Computed values

When BiSc₃Te₂ (C2/m) is calculated with r²SCAN+rVV10, the average volume per atom is 25.7 Å³ per atom. When CoCu₃Ga₆ (P3m1) is calculated with DFT (r2SCAN), the average volume per atom is 14.3 Å³ per atom. We ran DFT (r2SCAN) on KV₃O₈ (P2₁/m) and found that its average volume per atom is 13.3 Å³ per atom. We ran DFT (r2SCAN) on Ta₂C (Pbcn) and found that its average volume per atom is 13.8 Å³ per atom. Experimentally, Ta2C (P-3m1) has a volume of 13.77 Å³/atom (293 K, diffraction). When Na₂Zn₂S₃ (P2₁/c) is calculated with hybrid DFT (HSE06), the average volume per atom is 21.7 Å³ per atom. When Pr₂GaSe (Cmcm) is calculated with DFT (r2SCAN), the average volume per atom is 27.4 Å³ per atom. When AgCu₂₄Ti₃Mo₄Se₃₂ (I4̄2m) is calculated with DFT (r2SCAN), the average volume per atom is 21.7 Å³ per atom. We ran DFT (r2SCAN) on Au₅Sn₂ (C2/m) and found that its average volume per atom is 21.1 Å³ per atom. We ran DFT (r2SCAN) on Ca2CdSbP (Cmc21) and found that its average volume per atom is 26.3 Å³ per atom. We ran DFT (r2SCAN) on LuZrCo₄B₄ (P4/mmm) and found that its average volume per atom is 10.6 Å³ per atom. When full-Heusler Fe₂VSi is calculated with DFT (r2SCAN), the average volume per atom is 11.2 Å³ per atom. In the lab, Fe2VSi (Fm-3m) shows a volume of 11.15 Å³/atom (diffraction). When Fe₅Ni₆Si (C2/m) is calculated with DFT (r2SCAN), the average volume per atom is 11.1 Å³ per atom. We ran DFT (r2SCAN) on Sc₃₁InO₃₂(O₂)₁₆ (Cm) and found that its average volume per atom is 10.6 Å³ per atom. When RhNb₁₅N₁₆ (Fmm2) (spin polarisation off) is calculated with DFT (r2SCAN), the average volume per atom is 10.7 Å³ per atom. When Cd3BeTe4 (P-43m) is calculated with hybrid DFT (HSE06), the average volume per atom is 31.7 Å³ per atom. When Sr₃B₂N₄ (Pm3̄m) is calculated with r²SCAN+rVV10, the average volume per atom is 16.3 Å³ per atom.